Calculated properties

| crystal | space group | case | functional | result | expt. |
|---|---|---|---|---|---|
| HFeSe2 | P-1 | at 6 GPa | GGA-PBEsol | lattice constant a 5.637 Å; lattice constant b 5.609 Å; lattice constant c 7.572 Å; density 6.424 g/cm³; mean distance to the nearest neighbour 1.969 Å; mean distance from the Se site to its first shell of neighbours 2.169 Å | - |
| tetragonal ordered Hf0.5Zr0.5SiO4 | I-4m2 | - | GGA-PBE | lattice constant a 6.649 Å; lattice constant c 6.018 Å; density 5.666 g/cm³; mean distance to the nearest neighbour 1.723 Å; shortest distance from O to its first shell of neighbours 1.639 Å; longest distance from O to its first shell of neighbours 1.640 Å | - |
| monoclinic ordered Cd0.8Zn0.2Se0.2S0.8 | Cm | uniaxial [010] strain of -2.4% | GGA-PBEsol | lattice constant a 13.56 Å; lattice constant b 3.969 Å; lattice constant c 10.08 Å; density 5.034 g/cm³; mean distance to the nearest neighbour 2.449 Å; shortest distance from Se to its first shell of neighbours 2.598 Å | - |
| trigonal Cd3Zn3S5Se | P3m1 | - | r²SCAN | lattice constant a 4.003 Å; lattice constant c 19.85 Å; density 4.657 g/cm³; mean distance to the nearest neighbour 2.428 Å | - |
| tetragonal niobium monophosphide | I41md | uniaxial [001] strain of +1% | GGA-PBEsol | lattice constant a 3.310 Å; lattice constant c 11.40 Å; density 6.588 g/cm³; mean distance to the nearest neighbour 2.523 Å; shortest distance from Nb to its first shell of neighbours 2.523 Å; longest distance from Nb to its first shell of neighbours 2.524 Å | unstrained NbP (tetragonal, I41md): density = 6.5 g/cm³ (298 K); unstrained NbP (β, NbAs type, I41md): a = 3.334, c = 11.378 Å |
| Au4N3Cl3 | C2 | +3% uniaxial strain along [010] | GGA-PBEsol | lattice constant a 11.81 Å; lattice constant b 5.774 Å; lattice constant c 6.795 Å; density 8.220 g/cm³; mean distance to the nearest neighbour 2.122 Å; shortest distance from Cl to its first shell of neighbours 2.369 Å | - |
| rhombohedral ordered Ge0.2Si0.8C | R3m | at a pressure of 0.5 GPa | rev-vdW-DF2 | lattice constant a 2.939 Å; lattice constant c 46.96 Å; density 3.474 g/cm³; mean distance to the nearest neighbour 1.783 Å; shortest distance from Si to its first shell of neighbours 1.815 Å; longest distance from Si to its first shell of neighbours 2.394 Å | - |
| theta-Al2O3 | C2/m | - | GGA-PBE | lattice constant a 11.93 Å; lattice constant b 2.941 Å; lattice constant c 5.671 Å; density 3.509 g/cm³; mean distance to the nearest neighbour 1.803 Å; β of the conventional cell 104.0 ° | a = 11.854, b = 2.904, c = 5.622 Å (neutron powder diffraction, on the paper's own axes), density = 3.56 g/cm³ (θ, monoclinic) |
| Pb3GeSSe2Te | - | sheet, -0.75% uniaxial strain along a shortest lattice vector | GGA-PBE | lattice constant a 4.302 Å; lattice constant b 8.745 Å; mean distance to the nearest neighbour 2.755 Å; height between the outermost atoms 3.158 Å; shortest distance from Pb to its first shell of neighbours 2.800 Å; transverse strain in the plane 0.473 % | - |
| In3GaTe2Se2 | F222 | - | r²SCAN | lattice constant a 7.025 Å; lattice constant b 11.59 Å; lattice constant c 11.79 Å; density 5.726 g/cm³; mean distance to the nearest neighbour 2.890 Å; shortest distance from Ga to its first shell of neighbours 3.481 Å | - |
| trigonal TaWSe4 | P-3m1 | uniaxial [1-100] strain of +0.8% | PBE+D3(BJ) | lattice constant a 3.372 Å; lattice constant c 25.40 Å; density 9.086 g/cm³; mean distance to the nearest neighbour 2.565 Å; shortest distance from W to its first shell of neighbours 2.549 Å; longest distance from W to its first shell of neighbours 2.556 Å | unstrained W0.50Ta0.50Se2 (alloy, CdCl2 type, R-3m): density = 8.999 g/cm³ (powder, X-ray density) |
| rhombohedral Cs4BiNbCl12 | R-3m | - | GGA-PBE | lattice constant a 7.747 Å; lattice constant c 38.27 Å; density 3.153 g/cm³; mean distance to the nearest neighbour 2.771 Å | - |
| GaAl3PAs3 | Cm | - | GGA-PBE | lattice constant a 13.31 Å; lattice constant b 4.018 Å; lattice constant c 6.951 Å; density 3.687 g/cm³; mean distance to the nearest neighbour 2.435 Å; β of the conventional cell 100.1 ° | - |
| rhombohedral ordered GaP0.2As0.4Sb0.4 | R3m | at a pressure of 3 GPa | GGA-PBE | lattice constant a 4.094 Å; lattice constant c 50.30 Å; density 5.273 g/cm³; mean distance to the nearest neighbour 2.459 Å; shortest distance from As to its first shell of neighbours 2.444 Å; longest distance from As to its first shell of neighbours 2.490 Å | - |
| orthorhombic ordered InCl0.5I0.5 | Amm2 | - | rev-vdW-DF2 | lattice constant a 4.687 Å; lattice constant b 4.676 Å; lattice constant c 12.30 Å; density 4.829 g/cm³; mean distance to the nearest neighbour 3.017 Å | - |
| orthorhombic TiNbSi4 | F222 | uniaxial [100] strain of -1.6% | GGA-PBEsol | lattice constant a 4.700 Å; lattice constant b 8.255 Å; lattice constant c 8.616 Å; density 5.029 g/cm³; mean distance to the nearest neighbour 2.533 Å; shortest distance from Si to its first shell of neighbours 2.516 Å | - |
| rhombohedral ordered Sc0.8In0.2N | R-3m | +1.6% biaxial strain parallel to (0001) | GGA-PBE | lattice constant a 3.282 Å; lattice constant c 38.99 Å; density 4.994 g/cm³; mean distance to the nearest neighbour 2.287 Å; shortest distance from In to its first shell of neighbours 2.346 Å; longest distance from In to its first shell of neighbours 2.346 Å | - |
| beta-gallium monoselenide | P63/mmc | +1% biaxial strain parallel to (0001) | PBE+D3(BJ) | lattice constant a 3.809 Å; lattice constant c 15.85 Å; density 4.960 g/cm³; mean distance to the nearest neighbour 2.466 Å; shortest distance from Ga to its first shell of neighbours 2.445 Å; longest distance from Ga to its first shell of neighbours 2.487 Å | unstrained GaSe (hexagonal, P63/mmc): density = 5.03 g/cm³; unstrained GaSe (β, hexagonal, P63/mmc): a = 3.742, c = 15.919 Å |
| monoclinic Mg3Al2N4 | C2/c | +1% biaxial strain parallel to (100) | GGA-PBE | lattice constant a 9.883 Å; lattice constant b 7.334 Å; lattice constant c 5.537 Å; density 3.028 g/cm³; mean distance to the nearest neighbour 1.997 Å; shortest distance from Al to its first shell of neighbours 1.882 Å | unstrained Mg3Al2N4 (hexagonal): density = 3.05 g/cm³ |
| tetragonal ScLuAl2O6 | I-42m | - | r²SCAN | lattice constant a 5.132 Å; lattice constant c 7.279 Å; density 6.409 g/cm³; mean distance to the nearest neighbour 1.930 Å | - |
| orthorhombic Pb4Ni2W2O13 | Imm2 | - | PBE+U | lattice constant a 7.377 Å; lattice constant b 7.540 Å; lattice constant c 10.46 Å | - |
| rhombohedral Na3CuI4 | R-3m | - | GGA-PBE | lattice constant a 4.428 Å; lattice constant c 44.46 Å; density 4.225 g/cm³; mean distance to the nearest neighbour 3.123 Å; shortest distance from I to its first shell of neighbours 2.972 Å; longest distance from I to its first shell of neighbours 3.244 Å | - |
| BaTaS3 | P63/mmc | - | GGA-PBEsol | lattice constant a 6.780 Å; lattice constant c 5.637 Å; density 6.133 g/cm³; mean distance to the nearest neighbour 2.654 Å | a = 6.826, c = 5.776 Å (2H-BaNiO3 type), density = 5.8 g/cm³ (hexagonal, BaVS3 type) |
| rhombohedral FeB2N3 | R32 | - | rev-vdW-DF2 | lattice constant a 4.480 Å; lattice constant c 18.59 Å; density 3.683 g/cm³; mean distance to the nearest neighbour 1.514 Å; shortest distance from Fe to its first shell of neighbours 1.758 Å; longest distance from Fe to its first shell of neighbours 1.758 Å | - |
| GaAl3O6 | R3 | +2.4% biaxial strain in the (0001) plane | GGA-PBE | lattice constant a 4.989 Å; lattice constant c 13.08 Å; density 4.357 g/cm³; mean distance to the nearest neighbour 1.915 Å; shortest distance from Al to its first shell of neighbours 1.907 Å; longest distance from Al to its first shell of neighbours 2.024 Å | - |
| monoclinic ordered Ge0.5Si0.5O2 | P21/c | uniaxial [001] strain of -1% | GGA-PBE | lattice constant a 5.156 Å; lattice constant b 4.387 Å; lattice constant c 5.116 Å; density 5.168 g/cm³; mean distance to the nearest neighbour 1.796 Å; shortest distance from Si to its first shell of neighbours 1.771 Å | - |
| theta-tantalum(III) nitride | P-6m2 | - | GGA-PBE | lattice constant a 2.950 Å; lattice constant c 2.898 Å; density 14.83 g/cm³; mean distance to the nearest neighbour 2.236 Å | a = 2.925, c = 2.876 Å (δ, WC type, N-deficient, TaN0.80-TaN0.90); TaN (hexagonal, P-62m): density = 14.36 g/cm³ (theoretical (X-ray) density) |
| monoclinic titanium trisulphide | P21/m | +1.5% biaxial strain parallel to (001) | PBE+D3(BJ) | lattice constant a 4.971 Å; lattice constant b 3.426 Å; lattice constant c 8.611 Å; density 3.288 g/cm³; mean distance to the nearest neighbour 2.250 Å; shortest distance from Ti to its first shell of neighbours 2.458 Å | TiS3 (P21/m): a = 4.968, b = 3.401, c = 8.81 Å (295 K, powder X-ray diffraction, on the paper's own axes); unstrained TiS3 (P21/m): density = 3.22 g/cm³ (pycnometry) |
| cubic Ba2ZrOsO6 | Fm-3m | at a pressure of 1.5 GPa | GGA-PBEsol | lattice constant a 8.147 Å; density 8.009 g/cm³; mean distance to the nearest neighbour 2.182 Å; mean distance from the Os site to its 6 nearest neighbours 1.997 Å | - |
| rhombohedral Na2Sb4O11 | R-3c | -1% biaxial strain parallel to (10-10) | r²SCAN | lattice constant a 6.265 Å; lattice constant c 35.30 Å; density 5.946 g/cm³; mean distance to the nearest neighbour 2.022 Å; shortest distance from Sb to its first shell of neighbours 1.948 Å; longest distance from Sb to its first shell of neighbours 2.050 Å | - |
| MoSSe | P-6m2 | -1.6% uniaxial strain along [1-100] | PBE+D3(BJ) | lattice constant a 3.175 Å; lattice constant c 12.43 Å; density 6.274 g/cm³; mean distance to the nearest neighbour 2.452 Å; shortest distance from Se to its first shell of neighbours 2.505 Å; longest distance from Se to its first shell of neighbours 2.516 Å | - |
| orthorhombic Nb2CN | Pmmn | uniaxial [001] strain of +2% | GGA-PBEsol | lattice constant a 3.097 Å; lattice constant b 4.390 Å; lattice constant c 6.400 Å; density 8.085 g/cm³; mean distance to the nearest neighbour 2.186 Å; shortest distance from Nb to its first shell of neighbours 2.183 Å | - |